DFT results

optB88-vdW run on TaNbMo3 in I4mm, tetragonal finished: density of states N(E) averaged over approximately EF ± 0.2 eV = 0.528 states/eV per atom
DFT-PBEsol run on Nb3W3Mo3MnFe2 in Imm2, orthorhombic finished: magnetic moment per atom = 0.16 μB per atom
DFT-r2SCAN run on T′-phase La2CuO4, under biaxial strain of +2% in the (001) plane finished: atomic volume = 14.8 A^3/atom; vs observed: unstrained La2CuO4 (Cmce): volume 13.63 Å³/atom (diffraction)
DFT-r2SCAN run on Ti4IrCu3 in P4mm, tetragonal finished: density of states N(E) averaged over approximately EF ± 0.2 eV = 0.670 states/eV per atom
GAM run on ZrAuAl in P-6m2, hexagonal (remark: without LO-TO splitting) finished: top zone-centre optical mode = 332 cm⁻¹
DFT-r2SCAN run on D019 WCo3 in P6_3/mmc, hexagonal, -3% [0001] uniaxial strain finished: lowest zone-centre optic mode frequency (negative when imaginary) = 103.2 cm⁻¹
DFT-r2SCAN run on BaScCuSe3 in Cmcm finished: density ρ = 5.533 g/cm³, average distance from each atom to its closest neighbor = 2.613 Å, lattice parameter a = 4.061 Å, b-axis lattice constant = 13.93 Å, c = 10.25 Å, Se-site bond distance averaged over the first neighbor shell = 2.530 Å
DFT-r2SCAN run on LaYMo2N6 in Pm, monoclinic, -2.4% [001] uniaxial strain finished: lowest zone-centre optic mode frequency (negative when imaginary) = 51.20 cm⁻¹, mean high-frequency relative permittivity = 7.235, isotropically averaged refractive index n(λ → ∞) = 2.690
GFN1-xTB (tight binding) run on delta′-Ti2N, under biaxial strain of -3% in the (100) plane finished: atomic volume = 12.0 A^3/atom; vs observed: unstrained Ti2N (I41/amd): volume 12.58 Å³/atom (diffraction)
PBEsol+D3(BJ)-ATM run on Cu2ZnBr4 in P-42m, tetragonal, pressurized to 4.5 GPa finished: calculated direct band gap = 1.330 eV
rVV10 run on V3S2Se4 in P-3m1, trigonal finished: magnetic moment per atom = 0.27 μB per atom
PET-OMat-S (machine-learned potential) run on YRuIrSi2 in I-4m2, tetragonal (remark: without LO-TO splitting) finished: top zone-centre optical mode = 445 cm⁻¹
PET-OMat-S (machine-learned potential) run on Hg4SSeTe2 in Amm2, orthorhombic finished: GH = 12.87 GPa, VRH-averaged elastic modulus E = 34.72 GPa, Poisson's ratio (Voigt–Reuss–Hill average) = 0.349, polycrystalline longitudinal sound velocity = 2.738 km s⁻¹, transverse elastic wave velocity in the polycrystal = 1.319 km s⁻¹, θD from elastic constants = 137.9 K
DFT-HSE06 run on ZnO2 in Pa-3, cubic, under biaxial strain of +0.5% in the (110) plane finished: calculated direct band gap = 4.570 eV
DFT-PBEsol run on LaNiO2 in P4/mmm, -3% biaxial strain in the (100) plane, other dimensions held (remark: without LO-TO splitting) finished: top zone-centre optical mode = 653 cm⁻¹
MACE-MPA-0 (machine-learned potential) run on FeRh2In in P4/mmm finished: enthalpy of formation = -0.24 eV per atom
DFT-PBEsol run on Mg2Cd3Se5 in R-3m, +3.6% shear strain between [1-100] and [11-20] finished: lowest zone-centre optic mode frequency (negative when imaginary) = 29.29 cm⁻¹
DFT-HSE06 run on KNa2PO3S in Cm, monoclinic, under biaxial strain of -0.5% in the (001) plane finished: calculated electronic band gap = 5.44 eV
rVV10 run on Sn2TaSe4Te2 in C2/m, monoclinic, under biaxial strain of +1% in the (001) plane finished: atomic volume = 28.6 A^3/atom
DFT-r2SCAN run on Al2SSe2 in Imm2, orthorhombic finished: static εr = 7.7
DFT-HSE06 run on Hf3Zr3As3P2N in Cm, monoclinic finished: density of states N(E) averaged over approximately EF ± 0.4 eV = 0.131 states/eV per atom, enthalpy of mixing ΔH_mix from the R3m end members HfZrAsP and HfZrAsN = 45.37 meV/atom
DFT-r2SCAN run on CaMgS2 in P4/mmm, tetragonal finished: atomic volume = 20.6 A^3/atom
MS0 run on RhPtZnCd in Pmmm, orthorhombic (remark: doubtful) finished: average band velocity magnitude at EF = 6.798 10⁵ m/s
SOGGA run on CaPd2Ag4 in I4/mmm finished: calculated electronic band gap = 0.00 eV